ordered Ba0.5Sr0.5O2 (Amm2) by PBEsol+D3(BJ) (remark: doubtful: it includes the strain energy of another functional's geometry) -> energy of mixing from SrO2 and BaO2 in the Cmcm structure 33.15 meV/atom
SrS2 (strontium disulfide) (Immm) by HSE (remark: without LO-TO splitting) -> top optical phonon 501 cm-1; vs experiment: SrS2 (C2/c): highest zone-centre phonon 474 cm⁻¹ (nanostructure, Raman)
CdIn2S4 (cadmium thioindate) (I-4), keeping the CdGa2S4 lattice by DFT-LDA -> hole mass (harmonic mean over directions) 0.273 m_e; vs experiment: unstrained CdIn2S4 (Fd-3m): hole mass 0.3 m_e
intermetallic Zr2ZnIn (Pmmm) by r²SCAN -> electron-phonon coupling constant λ 0.397, electrons' mean free path at 300 K 5.170 nm
WGe2 (tungsten digermanide) (I4/mmm) by HSE (remark: without LO-TO splitting) -> top optical phonon 283 cm-1
Mg2ZrO4 (C2/m) by r²SCAN -> lowest optical phonon at the zone centre (negative if imaginary) 157.3 cm⁻¹, mean lattice thermal conductivity at 300 K 13.44 W/(m K), mean lattice thermal conductivity at 300 K with a single isotope of each element 13.60 W/(m K)
Mo2SiP (Pmn2_1) by GGA-PBEsol -> density of states within about 0.2 eV of the Fermi level 0.577 states/eV per atom, shear modulus (Hill average) 125.2 GPa, Young's modulus (Hill average) 316.2 GPa, Poisson's ratio (Hill average) 0.263, longitudinal speed of sound in a polycrystal 7.327 km/s, transverse speed of sound in a polycrystal 4.158 km/s
Cs5H3F2 (C2/m), (001) plane strained biaxially by -1.2% by PBE0-1/3 -> computed smallest direct gap 5.166 eV
LaAuS2O (P2_1) by PBEsol+D3(BJ) (remark: doubtful: it includes the strain energy of another functional's geometry) -> energy of mixing from LaAuO3 and LaAuS3 in the P21/m structure 58.41 meV/atom
LaSF (lanthanum fluoride sulfide) (P-6m2) by r²SCAN -> static permittivity 18.2
palladium nickel germanide (PdNiGe) (P4/nmm), uniaxial strain ∥ [110]: +1% by HSE -> volume 13.5 Å³/atom
ordered PtSe1.2Te0.8 (P3m1), at a pressure of 1.5 GPa by r²SCAN+D3(BJ) -> volume 21.5 Å³/atom
Nb2V2CN3 (P3m1) by PET-MAD-S 1.6 (machine-learned potential) -> elastic constant C44 199.4 GPa, Poisson's ratio (Hill average) 0.210, longitudinal speed of sound in a polycrystal 8.846 km/s, transverse speed of sound in a polycrystal 5.360 km/s, elastic Debye temperature 822.2 K
TaNbCo3Ag (R3m) by DFT-LDA -> volume 13.1 Å³/atom
Mg2VI6 (P-31m) by r²SCAN+D3(BJ)-ATM -> net moment 0.33 μB/atom
ordered W0.5Mo0.5S2 (R3m) by r²SCAN -> computed band gap 0.99 eV; vs experiment: W0.5Mo0.5S2 (R3m): band gap 2.2 eV (nanostructure, 1 layer, 295 K, scanning tunnelling spectroscopy)